compound & symmetry & case & method & remark & result & measured \\
\hline
ordered WS1.25Se0.75 & P3m1, No. 156 & -1% (0001) biaxial strain & AM05 & - & calculated smallest direct gap 1.583 eV & - \\
CsLiCoF4 & P4/mmm, No. 123 & at 1.5 GPa & HSE03 & - & magnetization M 0.0 μ_B/atom & - \\
LaLuAl2O6 & R32, No. 155 & - & PBEsol & - & conduction-band effective mass 1.71 m_0 & - \\
MgPbSn & Fmmm, No. 69 & - & r2SCAN+rVV10 & doubtful: it includes the strain energy of another functional's geometry & ΔEf 0.0 eV/atom & - \\
TiSSe & - & isolated sheet & GFN1-xTB (tight binding) & doubtful: the gap is so narrow that the bands may be crossed or inverted & calculated smallest direct gap 0.111 eV & - \\
HfSiC2 & P63mc, No. 186 & - & PBE & - & ΔEf -0.1 eV/atom & - \\
Li2ZnO4 & I41/amd, No. 141 & - & MACE-MPA-0 (machine-learned potential) & doubtful: the cell is unstable against strain in DFT & Voigt–Reuss–Hill shear modulus 4.92 GPa; aggregate Young's modulus Y (VRH) 14.43 GPa; Hill-averaged Poisson ratio 0.467; longitudinal sound velocity vl (polycrystalline) 5.008 km/s; aggregate shear-wave velocity VS 1.252 km/s; Debye temperature from elastic wave velocities 192.4 K & - \\
YSc4N5 & I4/m, No. 87 & - & r2SCAN & - & lowest optical-branch frequency at the BZ center (negative for an imaginary mode) 194.5 1/cm & - \\
ordered Hf0.25Zr0.75N & R-3m, No. 166 & in the unit cell of HfTi3N4 & PBEsol & - & mean NN distance 2.136 Å; mean distance between the zirconium site and the 6 closest atoms 2.151 Å & - \\
NiFe & P-6m2, No. 187 & - & rev-vdW-DF2 & - & volume per atom 11 Å³/atom & NiFe (P4/mmm): volume 11.49 Å³/atom (diffraction) \\
AgAsO3 & C2/c, No. 15 & - & r2SCAN & - & calculated smallest direct gap 1.281 eV & - \\
YTaO4 & P21, No. 4 & +0.8% (001) biaxial strain & PBE & - & mh* (harmonic average over directions) 1.880 m_0; avg. in-plane stress (+ = tension) 2.541 GPa & - \\
cubic GeTe & - & - & PBEsol & - & ΔEf -0.1 eV/atom & GeTe (R3m): formation enthalpy -7.8 kcal/mol (298 K) \\
W5Mo3 & P2 & at 8 GPa & EAM (force field) & - & volume per atom 15 Å³/atom & - \\
Nd2CuO4 & I4/mmm, No. 139 & uniaxial strain ∥ [001]: +1.5%, transverse dimensions constant & LDA & - & mean NN distance 2.133 Å; shortest Cu–neighbor distance in the first coordination shell 1.928 Å; first-shell Cu bond distance (max.) 1.928 Å & - \\
LiBS2 & R3m & at 2 GPa & PBE & - & (V − V0)/V0 -3.152 % & - \\
Ti2Al3C4 & P63/mmc, No. 194 & - & PET-MAD-S 1.6 (machine-learned potential) & - & compression modulus 174 GPa & - \\
CuPt-ordered In0.5Ga0.5P & - & -2.4% (10-10) biaxial strain & PBE & without LO-TO splitting & highest optical phonon frequency at Γ 358 1/cm & unstrained In0.5Ga0.5P (alloy, F-43m): highest zone-centre phonon 372 cm⁻¹ (infrared transmission) \\
ordered Sn0.125Si0.875 & P3m1, No. 156 & uniaxial strain ∥ [0001]: +3.6%, transverse dimensions constant & r2SCAN & - & mean NN distance 2.421 Å; shortest Si–neighbor distance in the first coordination shell 2.404 Å; first-shell Si bond distance (max.) 2.678 Å & - \\
Ti2AgIn & P4mm, No. 99 & uniaxial strain ∥ [100]: +2%, transverse dimensions constant & PET-OMat-S (machine-learned potential) & - & lowest optical-branch frequency at the BZ center (negative for an imaginary mode) 104.4 1/cm & - \\
Bi2Sb4Se6Te3 & - & sheet, +1.2% biaxial strain in its plane & PBE & - & ionization energy 5.6 eV & - \\
ScAlO3 & R32 & +1% biaxial strain in the (0001) plane & PBE & - & strain component in the direction normal to (0001) -0.749 % & - \\
BeBrCl & Ima2, No. 46 & [001] axis strained uniaxially by -2% & GLLB-SC & - & calculated smallest direct gap 9.406 eV & - \\
SrCaRu2O6 & P4/mmm & - & PBE & - & volume per atom 12 Å³/atom & - \\
LiPdIn2 & Fm-3m, No. 225 & - & vdW-DF & - & ΔEf -0.4 eV/atom & - \\
δ-WN & P-6m2 & on the lattice of WC & PET-OMat-S (machine-learned potential) & - & elastic constant C44 74.42 GPa; Hill-averaged Poisson ratio 0.342; longitudinal sound velocity vl (polycrystalline) 5.609 km/s; aggregate shear-wave velocity VS 2.751 km/s; Debye temperature from elastic wave velocities 419.1 K & - \\
NbWV2O8 & P2/m, No. 10 & [100] axis strained uniaxially by +0.75% & PBE & - & first-shell O bond distance (max.) 2.032 Å; mean transverse normal strain -0.295 % & - \\
LaSb & Fm-3m, No. 225 & in the unit cell of YSb & LDA & - & density of states within about 0.2 eV of the Fermi energy 0.190 states/eV per atom; average vF 4.753 10⁵ m/s & - \\
Pb3F5I & Cmc21 & +1.2% shear strain between [010] and [100] & r2SCAN & - & mean NN distance 2.491 Å; shortest Pb–neighbor distance in the first coordination shell 2.313 Å; first-shell Pb bond distance (max.) 2.997 Å & - \\
Na2MoO4 & Cmcm & - & PET-OMat-S (machine-learned potential) & - & volume per atom 16 Å³/atom & Na2MoO4 (Fd-3m): volume 13.50 Å³/atom (298 K, diffraction) \\
Mn2OSe & P-4m2, No. 115 & ε_biax = +2% in the (001) plane, all other strains zero & PBEsol & - & maximum atom-resolved spin moment 3.379 Bohr magnetons; E(ε) − E(0) 7.557 meV/atom; avg. in-plane stress (+ = tension) 3.758 GPa & - \\
ordered AlAs0.5Sb0.5 & R3m, No. 160 & shear strain of +3.6% between the [0001] and [1-100] directions & PBEsol+D3(BJ) & - & calculated smallest direct gap 0.562 eV & - \\